Hf2N2Se (P-3m1, trigonal), (10-11) surface, 11.2 Å thick layer
functional: DFT-r2SCAN
γ_surf: 2.22 J/m²

α-cristobalite silica (P4_12_12, tetragonal)
functional: SevenNet-l3i5 (machine-learned potential)
atomic volume: 15.4 Å3/atom
lab value: volume = 14.11 Å³/atom (10 K, diffraction)

Ga2AlSb3 (P3m1, trigonal), neutral vacant aluminum site (VAl) (site 1 of 2), supercell size: 36 atoms
functional: DFT-PBEsol
mean outward displacement of first-shell atoms from the defect site: -0.367 Å
maximum host-atom displacement: 0.370 Å

ZrTiSi4 (C2/m, monoclinic), (110) surface, 10.5 Å thick layer
functional: DFT-PBE
D(E) averaged from about 0.2 eV below to about 0.2 eV above E_F: 0.409 states/eV per atom

B1 aluminum arsenide, (001) surface, 5.2 Å thick layer
functional: r2SCAN+D4
D(E) averaged from about 0.2 eV below to about 0.2 eV above E_F: 0.412 states/eV per atom

antifluorite lithium selenide, (111) surface, 17.4 Å thick layer
functional: HSE06@PBE
theoretical band gap: 3.99 eV

Hf3Cu4Ge2 (P-62m, hexagonal), neutral vacant copper site (VCu) (9-fold site), relative to the pure elements, supercell of 27 atoms
functional: LAK
remark: doubtful: it includes the strain energy of another functional's geometry
E_f: 0.41 eV

iron tetraboride (FeB4), (010)-oriented film, ~8 Å thick, outermost B replaced by C
functional: DFT-PBE
remark: doubtful
theoretical band gap: 0.00 eV

AlBAs2 (R3m, rhombohedral)
functional: DFT-PBE
atomic volume: 18.7 Å3/atom

L12 Cu3Au (Pm-3m, cubic), neutral gold antisite on the copper site (AuCu), supercell size: 32 atoms
functional: DFT-r2SCAN
mean outward displacement of first-shell atoms from the defect site: 0.058 Å
maximum host-atom displacement: 0.084 Å

IrPtSi2 (P2_1/m, monoclinic), (001) surface, 12.1 Å thick layer
functional: DFT-PBEsol
γ_surf: 2.16 J/m²

LaPd2Ga3 (P6/mmm, hexagonal), neutral vacant lanthanum site (VLa), supercell size: 36 atoms
functional: DFT-PBEsol
D(E) averaged from about 0.4 eV below to about 0.4 eV above E_F: 0.468 states/eV per atom

rutile (titanium dioxide), (001) surface, 4.4 Å thick layer
functional: PBE+U
VBM depth below vacuum: 5.30 eV
lab value: ionisation energy = 7.36 eV (single crystal, (001) face, photoelectron spectroscopy)

zinc metastannate (ZnSnO3) (C2/m, monoclinic), (100) surface, 19.0 Å thick layer
functional: rigid-ion Morse (force field)
γ_surf: 1.03 J/m²

HfTaSi (Ima2, orthorhombic), (010) surface, 6.3 Å thick layer
functional: DFT-PBEsol
D(E) averaged from about 0.2 eV below to about 0.2 eV above E_F: 1.011 states/eV per atom

Cd2SeS (Cm)
functional: r2SCAN+rVV10+SOC
remark: doubtful: it includes the strain energy of another functional's geometry
E_f: -0.78 eV/atom

diaspore (HAlO2)
functional: PBE0@PBE
theoretical band gap: 8.58 eV

iron(II) sulfide (FeS), 2D form
functional: DFT-PBE
work function: 4.91 eV

NaCl-type strontium oxide, phosphorus replacing oxygen (PO), 1 in every 16 substituted
functional: WC
theoretical largest E_g near the Fermi energy: 1.919 eV
theoretical energy of the lowest unoccupied state relative to the highest occupied state: 0.000 eV
lab value: undoped SrO (Fm-3m): band gap = 5.77 eV

Cu2AlGaO4 (P-3m1, trigonal), neutral vacant aluminum site (VAl), supercell size: 32 atoms
functional: DFT-PBE
net spin magnetization integrated over the cell: 3 μ_B
highest spin moment of any atom: 0.240 μ_B

In3Ga2 (I4/mmm, tetragonal)
functional: DFT-PBE
minimum optical phonon frequency ω_min at the Γ point (imaginary modes negative): 31.06 1/cm

Si4C3Ge (P-43m, cubic), neutral native silicon interstitial (Si(i)), relative to the pure elements, supercell of 64 atoms
functional: AM05
remark: doubtful: it includes the strain energy of another functional's geometry
E_f: 1.80 eV

SrAuBi (P6_3/mmc, hexagonal), (11-20) surface, 4.9 Å thick layer
functional: DFT-PBE
electron affinity χ: 3.12 eV

Bi2BrI2Cl3, 2D form
functional: DFT-PBEsol
E_f: -0.87 eV/atom